Calculated properties

With PBEsol ΔSCF on r2SCAN+rVV10 geometries, we obtain for a C atom (in CH3Al; bonded to 3 H and Al) of the adsorbed product of the step O-AlMe2* + H → O-AlMe* + CH4 (earlier: AlMe3 monomer binds at O-H and loses Me as CH4) on hydroxylated α-cristobalite SiO2(101) (single silanols, 4.9 OH/nm²) (at a coverage of 0.61/nm²) (remark: not checked against measurements; the product may have lower forms) a ΔBE(C 1s) vs. C bonded to 3 H and Al in AlMe3(g) of -0.33 eV.
Calculations on an isolated pair of neutral Be and B atoms (lowest electronic state found, relative to the separate atoms) with scalar-relativistic CCSD(T) (remark: not checked against measurements) yield a potential energy of interaction with the atoms 0.6 Å apart of 47.85 eV, a potential energy of interaction with the atoms 0.7 Å apart of 32.64 eV, a potential energy of interaction with the atoms 0.8 Å apart of 23.05 eV, a potential energy of interaction with the atoms 0.9 Å apart of 16.19 eV, a potential energy of interaction with the atoms 1 Å apart of 11.09 eV and a potential energy of interaction with the atoms 1.1 Å apart of 7.352 eV.
With rev-vdW-DF2, we obtain for SiCl3N(CH3)2_ads → SiCl2N(CH3)2_ads + Cl_ads on silicon-terminated tetragonal WSi2(112) (remark: not checked against measurements) a reaction energy with each species adsorbed separately of -1.50 eV.
Calculations on D022 Al3Nb (space group I4/mmm) with RPBE yield a cell length a of 3.876 angstrom and a c of 8.683 angstrom. Measurements on it find a = 3.845, c = 8.601 Å (diffraction).
With r2SCAN on HSE06 geometries, we obtain for In on Si's site next to interstitial O in diamond cubic Si (space group Fd-3m) (charge 0, spin 1/2, about Cs symmetry, nucleus: Si with 4 Si at 2.35 to 2.36 Å, 7.47 Å from the atom with the most spin) an atomic spin population (Voronoi partitioning) of 0.031 electrons.
Calculations on an extra Mo atom in fluorosilicate glass (SiOF) with 7% F (charge +1, mean over cells) with PBEsol on r2SCAN geometries (remark: not checked against measurements; the glass is a bond-switching model) yield a barrier to diffuse 10 Å from its lowest-energy site of 0.65 eV.
With rev-vdW-DF2, we obtain for the band of the Hf-N stretch of N bonded to two C and Hf (mixed with the torsion of CH3 bonded to N; one mode per cell) at the reacting site after the step N-H* + HfCp(NMe2)3 → N-Hf(C5H5)(NMe2)2* + HNMe2 on β-Si3N4(0001) with 6.0 NH2 and 6.0 NH per nm² (1.5 nm² cell) (remark: the product may have lower forms) a mean internuclear distance r of the bonds taking part in the stretch of 2.085 angstrom.
Calculations on MoO2Cl2 adsorbed on a full inhibitor layer of trichloro(propyl)silane (bound by Si(nPr)Cl3 + H* → SiC3H7Cl2* + HCl; 2.7 per nm²) on a-Al2O3 with an OH site density of 7.2 sites/nm² (1.11 nm² supercell) with ωB97M-V//r2SCAN+rVV10 (remark: not checked against measurements; one patch of a glass that a learned potential made; the slab has a lower form) yield a non-dissociative adsorption energy (negative if bound) of -0.76 eV.
Calculations on a Cl atom (bonded to Ga of the surface) of reacted BCl3 (split into BCl2 (on O and Zn) and Cl (on Ga)) on bare amorphous InGaZnO4 (coverage 0.86 per nm²) with r2SCAN ΔSCF on r2SCAN+rVV10 geometries (remark: its lab check passed, but had no case like this; one small patch, and a learned potential made the glass; other products may be lower) yield a Cl 2p3/2 binding energy (referenced to the vacuum level of the adsorbate-free surface, calibrated to one measured line) of 204.75 eV.
With DD-PBE0 on HSE06 geometries, we obtain for N on a lattice site in alpha-germanium (at the measured lattice, charge 0, spin 1/2, about C3v symmetry, nucleus: Ge with 4 Ge at 2.45 to 2.48 Å, 4.21 Å from the atom with the most spin, mean of 3 alike) (remark: probably depends on the cell's size; sensitive to the k-mesh) an atomic spin population (Voronoi partitioning) of 0.008 electrons.
With DD-r2SCAN, we obtain for Fe on Si's site in zinc-blende SiGe (space group F-43m) (an ordered alloy, net spin 5 μB at charge -1 and 4 μB at charge -2) (remark: such barriers missed their lab check, and real ones can be far lower) a classical barrier to electron trapping by the defect in charge state -1, from configuration-coordinate curves of 0.01 eV and a Marcus barrier for electron capture in charge state -1 of 0.01 eV.
Calculations on the conversion of adsorbed TaBr5 and adsorbed AlCl3 into adsorbed AlBrCl3 and adsorbed TaBr4 on Al-terminated Al3Ta(110) with harmonic transition-state theory on r2SCAN+rVV10//rev-vdW-DF2 (remark: the same calculation in rev-vdW-DF2 missed its lab check on barriers; close to its periodic image, so may depend on the cell's size; further bonds break past the saddle) yield a log10 of the forward rate constant in s⁻¹ at 200 °C, per site at unit coverages of 4.9, a log10 of the forward rate constant in s⁻¹ at 300 °C, per site at unit coverages of 6.1, a log10 of the forward rate constant in s⁻¹ at 400 °C, per site at unit coverages of 6.9 and a log10 of the reverse rate constant in s⁻¹ at 300 °C, per site at unit coverages of -0.2.